Calculated properties

compound & symmetry & system & experimental value & functional & remark & result \\
\hline
CuPt-ordered In2AsSb & - & 6 GPa & InAs0.50Sb0.50 (alloy, zinc blende, F-43m): band gap 0.11 eV (film, 5 K, magneto-infrared transmission) & PBEsol & - & theoretical band gap 0.00 eV \\
Co3Ru4Cu5 & No. 156 & - & - & r²SCAN & - & transverse wave speed cT in a polycrystalline solid 3.090 km s⁻¹; Debye characteristic temperature from elastic data 445.1 K \\
Sr2CuO2I & No. 166 & - & - & SevenNet-l3i5 (machine-learned potential) & - & compression modulus 46 GPa \\
cubic perovskite PbZrO3 & - & - & - & LDA (VWN) & - & theoretical band gap 2.29 eV \\
CsRbK2Ca4Bi4 & No. 107 & keeping the CsRbK2Ca4Sb4 lattice & - & r²SCAN & - & theoretical band gap 1.50 eV \\
SrLaN & No. 129 & - & - & SCAN & doubtful: it includes the strain energy of another functional's geometry & enthalpy of formation -0.89 eV/atom \\
Pd5Au2Cu & I4/mmm & - & - & r²SCAN & - & theoretical band gap 0.00 eV \\
wurtzite-stannite Cu2HgGeS4 & No. 31 & 4 GPa & Cu2HgGeS4 (I-42m) at ambient pressure: volume 19.84 Å³/atom (diffraction) & HSE06 & - & atomic volume 19.2 Å^3/atom \\
Ca2ZnSO6 & No. 148 & - & - & PBEsol & - & hole effective mass mh* harmonically averaged over directions 1.891 mₑ \\
BaPt2P & No. 141 & - & - & r²SCAN & - & enthalpy of formation -1.05 eV/atom \\
Ag3HfF7 & Cm & - & - & mBJ & - & CBM effective mass 0.85 mₑ \\
In2Ga3As3Sb2 & No. 160 & uniaxial strain ∥ [0001]: +1.5%, transverse dimensions constant & - & PET-OMat-S+D3(BJ) (machine-learned potential) & - & elastic strain energy 2.013 meV atom⁻¹; σ_uniaxial (tensile > 0) 1.527 GPa \\